Calculated properties

We ran PBEsol on La2Cu2Zn4SiGe (Pmm2) (1 + 1 superlattice) and found that its formation enthalpy is -0.46 eV per atom.

As measured, Nb3In (Pm-3n) has a band gap of 0 eV (a metal, no gap). When Nb3In (Pm-3n, cubic) is calculated with r²SCAN, the calculated bandgap is 0.00 eV.

When Ta2Si (I4/mcm) is calculated with r²SCAN+SOC, the density of states within about 0.4 eV of the Fermi energy is 0.484 states/eV per atom.

When CsScO2 (R-3m) is calculated with r²SCAN, the elastic modulus C33 is 205.3 GPa, the elastic modulus C44 is 33.28 GPa, the maximum phonon frequency at Γ (simulation cell) is 503.9 cm^-1, the ν (Hill average) is 0.263, the longitudinal wave velocity of the polycrystalline aggregate is 5.758 km s⁻¹ and the aggregate shear-wave velocity VS is 3.267 km s⁻¹.